Computed values

GGA-PBEsol predicts that V₂ZnO₄ (space group I4₁/amd) (+3% (100) biaxial strain) has a net magnetization of 0.00 μB/atom.
r2SCAN meta-GGA predicts that VAg₃Sc₃Te₈ (space group R-3m) has a net magnetization of 0.11 μB/atom.
GGA-PBEsol predicts that RuRhFe2P4 (space group Pm) has a net magnetization of 0.02 μB/atom.
PBEsol+SOC predicts that Mg₈RhU₂ (space group P4/mmm) has a net magnetization of 0.52 μB/atom.
GGA-PBEsol gives Al₈PtIrFe₆ (space group I4/mmm) (remark: doubtful) a net magnetization of 0.19 μB/atom.
rVV10 gives Ga₂ZnIr₂Co₂Mn (space group P4mm) a net magnetization of 0.50 μB/atom.
Experimentally, Fe3GeTe2 (P63/mmc) has a saturation moment per atom of 0.7391 μB (2 K, vibrating-sample magnetometry). rVV10 predicts that Fe₃GeTe₂ (space group P6₃/mmc) has a net magnetization of 1.05 μB/atom.
PBEsol+U predicts that MnCsBr₃ (space group P6₃/mmc) (-2% (0001) biaxial strain) (remark: not the ground state) has a net magnetization of 1.00 μB/atom.
PBEsol+SOC gives Mn₂Sc (space group Fd-3m) (in the ScOs₂ lattice) a net magnetization of 0.36 μB/atom.
When FeBiO3 (perovskite) is measured, the saturation moment per atom is 0.01 μB (in a saturating field, 5 K, weak ferromagnetism of canted antiferromagnet, epitaxial film, SQUID magnetometry). r2SCAN+rVV10 gives R-phase FeBiO₃ (sheared by +5.4% between the [1-100] and [11-20] axes) a net magnetization of 0.00 μB/atom.
WC gives PdFeCl4 (space group I-4) (spins up-up-down-down) a net magnetization of 0.00 μB/atom.
GGA-PBEsol gives PbIrFeMo (space group R3m) (in the MoFeIrGe lattice) a net magnetization of 0.00 μB/atom.
r2SCAN-L predicts that LiNi₅P (space group P4/mmm) (under uniaxial strain of +4.5% in the [110] direction, other dimensions fixed) has a net magnetization of 0.13 μB/atom.
In the lab, unstrained Co0.25Pt0.75 (Pm-3m) shows a saturation moment per atom of 0.7 μB. DFT-LDA predicts that Pt₃Co (space group P4/nmm) (in the CoMn₃ lattice) has a net magnetization of 0.18 μB/atom.
HSE06 hybrid DFT gives Co8Mn3FeGa4 (space group Pm-3m) a net magnetization of 1.47 μB/atom.
HSE06 hybrid DFT gives IrRuNb₂O₈ (space group Imm2) a net magnetization of 0.08 μB/atom.
r2SCAN meta-GGA predicts that Rh₁₃Cr₃ (space group Amm2) (pressure: 16 GPa) has a net magnetization of 0.29 μB/atom.
HSE06 hybrid DFT gives Al₄CuGdGe₂ (space group R-3m) (in the GdAuAl₄Ge₂ lattice) a net magnetization of 0.88 μB/atom.
rVV10 predicts that UAs (space group Pm-3m) has a net magnetization of 1.43 μB/atom.
r2SCAN meta-GGA predicts that Al₂Fe₇ (space group P-3m1) (pressure: 2.5 GPa) has a net magnetization of 1.83 μB/atom.
MVS gives Co₂Ca₂N₃ (space group C2/m) a net magnetization of 0.66 μB/atom.
PBEsol+SOC gives Ga₂Co₃Mn (space group P-3m1) (pressure: 6 GPa) a net magnetization of 0.72 μB/atom.
Measurements on unstrained IrSr2O4 (I41/acd) find a saturation moment per atom of 0.0071 μB (polycrystal, 5 K, weak ferromagnet, moment at 70 kOe, vibrating sample magnetometer). HLE16 predicts that IrSr₂O₄ (space group P4/mmm) (biaxially strained by -3% in the (100) plane, cell otherwise fixed) has a net magnetization of 0.00 μB/atom.
DD-RSH-CAM gives zircon-type VGdO₄ a net magnetization of 1.17 μB/atom.
r2SCAN meta-GGA gives BiMn₃ (space group Cmcm) a net magnetization of 3.00 μB/atom.
GGA-PBEsol gives MoRaF₆ (space group R-3m) (+1% (11-20) biaxial strain) a net magnetization of 0.25 μB/atom.
GGA-PBEsol predicts that Mg₂Co₃Ti₂ (space group R3m) has a net magnetization of 0.24 μB/atom.
GGA-PBEsol gives NiCo₄Ir₃ (space group P4mm) (in the Ir₃Co₄Pt lattice) a net magnetization of 0.76 μB/atom.
When unstrained DyAgCu4 (AuBe5 type, F-43m) is measured, the saturation moment per atom is 1.47 μB (polycrystal, 4.2 K, extrapolated to infinite field, Faraday magnetization). r2SCAN meta-GGA gives DyAgCu4 (space group F-43m) (-2% biaxial strain in the (111) plane) a net magnetization of 0.82 μB/atom.
HSE06 hybrid DFT predicts that Co₃Sr₂Sb₄ (space group P-4m2) (remark: doubtful) has a net magnetization of 0.56 μB/atom.
DFT-LDA predicts that In₄Fe₃Mn (space group P4/mmm) (remark: doubtful: it relaxed to a cell whose proportions differ from the given one's by over 8%) has a net magnetization of 0.74 μB/atom.
v2-sregTM predicts that Pt₃V₂S₃Se₇ (space group P3m1) has a net magnetization of 0.17 μB/atom.